DFT results

With HSE06, we obtain for ScP5 [P21/m] a calculated band gap of 0.75 eV.
Calculations on Nd2MgZnAs2O2 [P-4m2] with HSE06 (remark: 4f levels left out) yield a calculated band gap of 1.78 eV.
Calculations on Kurrol's salt (sodium metaphosphate) [P21/c] with HSE06 yield a calculated band gap of 7.06 eV.
Calculations on GaSrLiN2 [C2/m] with HSE06 yield a calculated band gap of 3.17 eV.
When CdSe (P63mc) is measured, the band gap is 1.73 eV (bulk). Calculations on hexagonal cadmium selenide with HSE06+D3 yield a calculated band gap of 1.64 eV.
With HSE06, we obtain for PtCdSeO6 [P-31c] a calculated band gap of 3.09 eV.
With r2SCAN, we obtain for Zn2As2O7 [C2/m] a calculated band gap of 2.81 eV.
With r2SCAN, we obtain for YTi2N [Cmmm] a calculated band gap of 0.00 eV.
With r2SCAN+U, we obtain for Mn3Na2O7 [P-1] a calculated band gap of 2.09 eV.
With HSE06, we obtain for PaYO4 [I41/amd] a calculated band gap of 4.49 eV.
With r2SCAN, we obtain for Hf2LiH6 [Immm] a calculated band gap of 0.00 eV.
Calculations on Sc2SiSe [Cmcm] with HSE06 yield a calculated band gap of 0.00 eV.
As measured, Sc2O3 (Ia-3) has an optical gap of 5.65 eV (polycrystal, Tauc analysis of the UV absorption edge). With HSE06, we obtain for Sc2O3 [P-3m1] a calculated band gap of 5.16 eV.
Calculations on PtNa2H6 [Fm-3m] with HSE06 yield a calculated band gap of 4.61 eV.
Calculations on Mo5Cu4O17 [P-1] with r2SCAN yield a calculated band gap of 0.88 eV.
Calculations on sodium perrhenate (NaReO4) [P21/c] with HSE06 yield a calculated band gap of 5.79 eV.